SnSeS (P2<sub>1</sub>/c) was studied in DD-r2SCANH with spin-orbit coupling, where its computed band-gap energy equals 2.8 eV. In experiments on SnSeS (alloy, P-3m1), the band gap is 1.59 eV (nanostructure, diffuse reflectance).

Within r2SCAN+rVV10, a (010)-oriented Ag<sub>2</sub>PbHgTe<sub>3</sub>S surface (Cm) is found to have a surface energy γ of 0.3 J m⁻².

HfSnO<sub>4</sub> (Cmmm) was studied in DFT (r2SCAN), where its E<sub>form</sub> equals -2.8 eV atom⁻¹.

Within hybrid DFT (HSE06), C<sub>18</sub>F<sub>16</sub> (P-1) is found to have a computed band-gap energy of 3.5 eV.

Within DFT-PBEsol, a neutral N-site vacancy (v<sub>N</sub>) in V<sub>2</sub>GeN (P6<sub>3</sub>/mmc) (N-rich) is found to have an E<sub>f</sub> of 2.7 eV.

An Al interstitial (Al<sub>i</sub>) in Al<sub>5</sub>Ge (Cmmm) was studied in DFT (r2SCAN) (remark: with one Ge atom pushed out of its site, with the framework broken), where its E<sub>b</sub> of one added Al atom equals -1.25 eV.

Within DFT (r2SCAN), Y<sub>2</sub>Ge (P-62m) is found to have an E<sub>form</sub> of -0.8 eV atom⁻¹.

In<sub>7</sub>ZrV<sub>8</sub>O<sub>32</sub> (C2/m) was studied in DFT-PBEsol, where its mass per unit volume equals 4.60 g cm⁻³, its formation energy ΔE<sub>cp</sub> relative to the most competing phases equals 27 meV per atom and its electronic DOS g(E<sub>F</sub>) equals 0.31 per eV per atom.

a (10-10)-oriented Pr<sub>3</sub>TaO<sub>4</sub>Cl<sub>6</sub> surface (P6<sub>3</sub>/m) was studied in band alignment in G0W0 (on r2SCAN's bands) (remark: 4f levels left out), where its E<sub>vac</sub> − E<sub>VBM</sub> at the G0W0 level equals 10.23 eV and its EA (G0W0, most stable surface) equals 3.91 eV.

The (20-21) surface of Ta4GaC3 (P63/mmc) was studied in DFT (r2SCAN), where its surface energy γ equals 2.5 J m⁻².

Li3Al2 (R-3m) was studied in DFT (r2SCAN), where its E<sub>form</sub> equals -0.2 eV atom⁻¹.

Zr3Ti2Si3 (P63/mcm) was studied in DFT (r2SCAN), where its E<sub>form</sub> equals -0.9 eV atom⁻¹.

Within DFT (r2SCAN), BaGd<sub>2</sub>O<sub>4</sub> (Pnma) is found to have an incompressibility of 117 GPa.

a (140)-oriented KAg<sub>2</sub>NbSe<sub>4</sub> surface (Ama2) was studied in r2SCAN+rVV10, where its surface energy γ equals 0.2 J m⁻².

An isolated Sn solute atom in Hf<sub>2</sub>NbC<sub>2</sub> (C2/c) was studied in DFT-PBEsol, where its solution energy of Sn on the Hf site equals 3.66 eV, its heat of solution of tin on the hafnium sublattice at the solubility limit equals 4.73 eV and its relaxation volume of Sn on the Hf site equals 0.5 Å3.

Within DFT (r2SCAN), a (131)-oriented MnNi<sub>5</sub> surface (Cmmm) (remark: on (131), with the saddle 0.29 eV below the gas) is found to have an energy barrier for dissociating gaseous H<sub>2</sub> on the surface (r²SCAN) of 0 eV.